{"formula": "tetragonal YPd6Sb", "sg": "#123", "xc": "HISS", "cell volume per atom [Å3/atom]": 16.6}
{"formula": "orthorhombic GaAl2N3", "sg": "#44", "case": "biaxially strained by -2% in the (001) plane", "xc": "r2SCAN", "cell volume per atom [Å3/atom]": 10.5}
{"formula": "tetragonal Cs2MgH4", "sg": "#139", "expt.": "Cs2MgH4 (Pnma): volume = 23.59 Å³/atom (diffraction)", "xc": "PBEsol", "cell volume per atom [Å3/atom]": 18.6}
{"formula": "rhombohedral MgBi2ZrO6", "sg": "#148", "xc": "MACE-MPA-0 (machine-learned potential)", "cell volume per atom [Å3/atom]": 14.3}
{"formula": "Sr2CdSb2", "sg": "Cmc21", "case": "+0.5% uniaxial strain along [001]", "xc": "PBEsol", "cell volume per atom [Å3/atom]": 32.7}
{"formula": "ScZnSn", "sg": "Cmcm", "xc": "PET-MAD-S 1.6 (machine-learned potential)", "cell volume per atom [Å3/atom]": 19.7}
{"formula": "orthorhombic Cs4CuBr3", "sg": "#65", "xc": "r2SCAN", "cell volume per atom [Å3/atom]": 49.3}
{"formula": "cubic TaNiSi", "sg": "#216", "case": "pressure: 10 GPa", "xc": "HSE12s", "cell volume per atom [Å3/atom]": 14.1}